formula & space group & functional & remark & result & experimental value \\
\hline
AsB$_{2}$TcTi$_{4}$ & I4/mcm & the RPA on formation and cohesion (on PBEsol's orbitals) & from hcp Ti and grey As & RPA energy of formation ΔE$_{f}$ -0.88 eV/atom & - \\
H$_{4}$InLi & I4$_{1}$/a & DFT (r2SCAN) & - & total magnetic moment per atom 0.00 Bohr magnetons per atom & - \\
Sr2YTaO6 & P21/c & DFT (r2SCAN) & - & calculated minimum direct band gap 4.46 eV & band gap 4.7 eV (powder, diffuse reflectance) \\
Y12Co7 & Im-3 & DFT (r2SCAN) & - & formation enthalpy 0.00 eV/atom & - \\
BaYCo2O5 & P4/nmm & hybrid DFT (HSE06) & - & calculated minimum direct band gap 2.06 eV; calculated density 6.20 g cm⁻³; formation energy ΔE$_{cp}$ relative to the most competing phases 44 meV/atom & - \\
Bi$_{2}$K$_{2}$LiY & Ibam & r²SCAN+rVV10 & - & volume per atom 36.1 A^3/atom & - \\
PNH2Br3 & P1 & DFT (r2SCAN) & - & calculated density 2.90 g cm⁻³; formation energy ΔE$_{cp}$ relative to the most competing phases 195 meV/atom; cohesion energy 2.70 eV/atom & - \\
AlPtSc & Pnma & DFT-PBEsol & - & total magnetic moment per atom 0.00 Bohr magnetons per atom & - \\
SrCdBi2 & I4/mmm & DFT (r2SCAN) & - & calculated density 8.07 g cm⁻³; formation energy ΔE$_{cp}$ relative to the most competing phases -4 meV/atom; cohesion energy 2.44 eV/atom; density of states at the Fermi level 0.21 per eV per atom & density 8.35 g/cm³ (SrZnBi2 type, single crystal, X-ray density, X-ray diffraction) \\
Co$_{2}$MnO$_{4}$Zn & Pm & r²SCAN+U+rVV10 & - & volume per atom 12.1 A^3/atom & - \\
SeTeW & Cm & r²SCAN+rVV10 & - & total magnetic moment per atom 0.00 Bohr magnetons per atom & - \\
AsNbSi & P4/nmm & DFT (r2SCAN) & - & volume per atom 16.2 A^3/atom & volume 16.04 Å³/atom (diffraction) \\
Be$_{2}$Co$_{5}$Mn & R$\bar{3}$m & DFT (r2SCAN) & - & maximum on-site magnetic moment 2.77 Bohr magnetons; saturation magnetisation μ_0M_s 1.42 T; modulus of the electron spin polarization P(E$_{F}$) 40 %; lowest energy among non-FM spin configurations, referenced to FM 92 meV per magnetic atom & - \\
Ce$_{2}$Fe$_{15}$Mn$_{2}$ & R$\bar{3}$m & DFT (r2SCAN) & - & maximum on-site magnetic moment 3.53 Bohr magnetons; saturation magnetisation μ_0M_s 1.86 T; modulus of the electron spin polarization P(E$_{F}$) 59 % & - \\
EuI$_{2}$LaO$_{2}$ & Pmma & DFT-PBEsol & - & f → unoccupied band transition energy within Hubbard-I 8.4 eV & - \\
K$_{2}$O$_{4}$TlY & P2/m & DFT (r2SCAN) & - & total magnetic moment per atom 0.00 Bohr magnetons per atom & - \\
Cs$_{3}$S$_{4}$Sb & I$\bar{4}$3m & r²SCAN+rVV10 & - & total magnetic moment per atom 0.00 Bohr magnetons per atom & - \\
AuCl$_{8}$CuRb$_{4}$ & Cmmm & hybrid DFT (HSE06) & - & calculated E$_{gap}$ 0.83 eV & - \\
CsCu$_{6}$NaS$_{4}$ & Cm & DFT (r2SCAN) & - & formation enthalpy -0.54 eV/atom & - \\
CLi$_{2}$O$_{3}$ & C2/m & hybrid DFT (HSE06) & - & calculated E$_{gap}$ 7.09 eV & CLi2O3 (C2/c): optical gap 7.5 eV (roughly, between 7.1 and 7.6 eV by the onset's assumed shape, at 295 K, by reflection electron energy loss spectroscopy) \\
Br$_{2}$Ra & P4$_{2}$/mnm & r²SCAN+rVV10 & - & calculated E$_{gap}$ 4.75 eV & - \\
BrF$_{6}$OV & P$\bar{1}$ & r²SCAN+D4 & - & volume per atom 14.9 A^3/atom & - \\
CdLi$_{2}$S$_{2}$ & P$\bar{4}$m2 & HSEsol & - & volume per atom 18.7 A^3/atom & - \\
Al$_{3}$B$_{4}$NdO$_{12}$ & R32 & DFT-PBE & 4f moments left out & total magnetic moment per atom 0.00 Bohr magnetons per atom & - \\